We ran GFN1-xTB (tight binding) on trigonal Ge7Si [P3m1] (+2% (0001) biaxial strain) and found that its V/N is 24.7 Å^3/atom. We ran SevenNet-0 (machine-learned potential) on trigonal MgCd2S2Se [P3m1] and found that its V/N is 26.4 Å^3/atom. When cubic PbSiO3 [Pm-3m] is calculated with PBEsol, the V/N is 10.2 Å^3/atom. Experiment gives PbSiO3 (P2/c) a volume of 14.79 Å³/atom (diffraction). When monoclinic scandium gallium nitride Sc2GaN3 [C2/m] is calculated with PET-OMAD-S+D3(BJ) (machine-learned potential), the V/N is 10.4 Å^3/atom. When tetragonal tantalum niobium carbide TaNbC2 [P4/mmm] is calculated with PET-OMat-S (machine-learned potential), the V/N is 11.3 Å^3/atom. We ran PBE on Tb3Al [Pm-3m] (+2% uniaxial strain along [111]) and found that its V/N is 27.0 Å^3/atom. We ran PET-OMat-S (machine-learned potential) on rhombohedral vanadium molybdenum oxide V3MoO6 [R3] (+1.6% (0001) biaxial strain) and found that its V/N is 11.3 Å^3/atom. We ran LDA on trigonal ScGe2SbSe5 [P3m1] and found that its V/N is 22.7 Å^3/atom. When β′-AgZn [Pm-3m] is calculated with PBE, the V/N is 16.1 Å^3/atom. In the lab, AgZn (Pm-3m) shows a volume of 15.72 Å³/atom (diffraction). We ran revTPSS on tetragonal cadmium zinc telluride CdZnTe2 [P-4m2] (-3% (001) biaxial strain) and found that its V/N is 30.6 Å^3/atom. We ran PET-OMAD-S (machine-learned potential) on monoclinic titanium iridium cobalt silicide TiIrCo2Si4 [Pm] (pressure: 12 GPa) and found that its V/N is 11.6 Å^3/atom. We ran LDA on hexagonal close-packed Os (uniaxial strain ε = -1% along [11-20]) and found that its V/N is 13.6 Å^3/atom. In the lab, unstrained Os (P63/mmc) shows a volume of 13.98 Å³/atom (diffraction). We ran CHGNet 0.3.0 (machine-learned potential) on NiAs-type CuSn [P6_3/mmc] and found that its V/N is 19.4 Å^3/atom. As measured, it has a volume of 19.33 Å³/atom (diffraction). We ran vdW-DF-cx on C15 CaAl2 (pressure: 1 GPa) and found that its V/N is 20.7 Å^3/atom. Experiment gives CaAl2 (Fd-3m) at ambient pressure a volume of 21.49 Å³/atom (diffraction). When hexagonal Mg5In intermetallic [P-62m] is calculated with PET-MAD-S 1.6 (machine-learned potential), the V/N is 22.5 Å^3/atom. When Cu3Ag3Sn2 [P4mm] (-4.5% biaxial strain in the (001) plane) is calculated with MACE-MPA-0 (machine-learned potential), the V/N is 17.1 Å^3/atom.